Calculated properties

Calculations on Cd₄HgTe₅ (Imm2) with LDA yield an atomic volume of 34 A^3/atom.
With SevenNet-0 (machine-learned potential), we obtain for CdNi₂O₄ (Fd-3m) (biaxially strained by +0.75% in the (110) plane) an E_strained − E_unstrained of -1.995 meV per atom and a mean biaxial stress (tension positive) of 0.631 GPa.
Calculations on MnCoAl2 (P4/mmm) with PBE yield an electronic density of states near the Fermi level (within about 0.2 eV) of 0.637 states/eV per atom, an average electron speed at the Fermi level of 2.994 10⁵ m/s, a spin polarisation in the vicinity of the Fermi level of -66.39 % and a maximum site-projected spin moment of 1.834 Bohr magnetons.
Experiment gives ZrN (Fm-3m) a shear modulus of 159 GPa (NaCl type), a Young's modulus of 510 GPa (fcc), a C11 of 471 GPa (rock salt), a C12 of 88 GPa (295 K, neutron scattering), a C44 of 138 GPa (295 K, neutron scattering) and a Poisson's ratio of 0.25. With MACE-MPA-0 (machine-learned potential), we obtain for rock-salt ZrN (Fm-3m) a Hill-averaged shear modulus G_H of 127.1 GPa, an aggregate Young's modulus Y (VRH) of 326.0 GPa, an elastic modulus C11 of 482.8 GPa, an elastic modulus C12 of 133.6 GPa, an elastic modulus C44 of 102.5 GPa and a ν_VRH of 0.283.
With PBE, we obtain for Na₄CdTl₃ (P-4m2) (-3% equibiaxial strain in (100), other strain components zero) a mean nearest-neighbor separation of 3.175 Å and a minimum first-shell coordination distance d_min of Cd of 3.152 Å.
Experiment gives Al0.5In0.5N (alloy, wurtzite, P63mc) an optical gap of 2.56 eV (film, sputtered on sapphire, degenerate n-type 10^20-10^21 cm-3, Burstein-Moss shifted). Calculations on InAlN₂ (Cm) (-1.5% uniaxial deformation along [010]) with PBE yield a theoretical E_g of 1.3 eV.
Calculations on KYNb₂O₆ (P4/mmm) with PBE yield a ΔH_f of -2.6 eV/atom.
With PBEsol, we obtain for 24R-carborundum (biaxially strained by +2% in the (0001) plane) a lattice strain Δd/d_0 of the (0001) planes of -0.404 %.
With HSE06@PBE, we obtain for Mg₂TlAlI₈ (Cmmm) a theoretical E_g of 1.0 eV.
With r2SCAN, we obtain for BaSb₂ (P2₁/m) (remark: doubtful) an electronic density of states near the Fermi level (within about 0.2 eV) of 0.090 states/eV per atom.
Experimentally, BN (hexagonal (layered), P63/mmc) has a smallest direct gap of 6.42 eV (film, 300 K, photocurrent excitation spectroscopy). Calculations on h-BN (P63/mmc) (+1.2% uniaxial strain along [11-20]) with B3LYP yield a theoretical smallest valence-to-conduction band gap at the same k-point of 5.185 eV.
Calculations on Zr₃TiN₄ (Pmmm) (biaxially strained by +0.8% in the (010) plane) with LDA yield an electronic density of states near the Fermi level (within about 0.2 eV) of 0.377 states/eV per atom.
Calculations on In2SeS (P3m1) (at 1.5 GPa) with PBE+D3(BJ) yield a softest optical mode frequency at q = 0 (negative if unstable) of 26.67 cm⁻¹.
Calculations on VAlO₃ (R-3) (biaxially strained by -1.5% in the (0001) plane) with LAK yield a magnetic moment of 0.4 μB/atom.
With SevenNet-0 (machine-learned potential), we obtain for HfZr₂TiO₈ (Pmm2) an atomic volume of 11 A^3/atom.
Calculations on B2 PtTi (Pm-3m) with PBE (remark: doubtful: the cell is unstable against strain in DFT) yield an elastic modulus C11 of 172.6 GPa and an elastic modulus C12 of 204.7 GPa.